Calculated properties

ZnSnO3 in C2/m | MACE-MPA-0 (machine-learned potential) | bulk modulus: 121 GPa
3C-silicon carbide, (110) slab, slab thickness 18.6 Å, H-passivated | DFT-HSE06 | theoretical energy gap: 2.5 eV [expt.: bulk SiC (3C, F-43m): band gap 2.2 eV (bulk)]
CaFCl in P63/mmc, No. 194 | DFT-r2SCAN | theoretical minimum direct band gap: 6.204 eV
WC-type tungsten mononitride, (11-20) slab, 10.0-Å-thick slab | PW91 | work function φ: 4.5 eV [expt.: WN (phase not stated): work function 5 eV (capacitor top electrode material)]
NbWMo in Fmm2, No. 42 | DFT (LDA) | N(E) within ~0.2 eV of E_F: 0.484 states/eV per atom | ⟨v_F⟩: 8.284 10⁵ m/s
thortveitite (scandium disilicate) in C2/m, No. 12, (110) slab, 5.1-Å-thick slab | DFT-PBEsol | surface energy: 1.0 J m⁻²
Ti, (0001) film, about 12 Å thick | DFT-r2SCAN | N(E) within ~0.2 eV of E_F: 1.390 states/eV per atom
Cu4OSe in P-43m, No. 215, bismuth substituting for selenium, 1-in-4 replacement | DFT (LDA) | substitution energy E_sub: 1.6 eV
barium orthostannate (Ba2SnO4) in Pbam, No. 55 | DFT-PBE | volume per atom: 17 Å³/atom [expt.: Ba2SnO4 (I4/mmm): volume 16.17 Å³/atom (diffraction)]
Ga2AlAs2Sb in P3m1, Sn substituting for Al, 1 in 4 | DFT-r2SCAN | substitution energy E_sub: 1.6 eV
wurtzite ZnSe in P63mc, (10-10) surface, 3.4 Å film | HSE06@PBE | IP: 6.4 eV [expt.: ZnSe (F-43m): ionisation energy 6.82 eV (vacuum-cleaved surface)]
CoPt2NiSi4 in Pm | DFT (LDA) | N(E) within ~0.4 eV of E_F: 0.308 states/eV per atom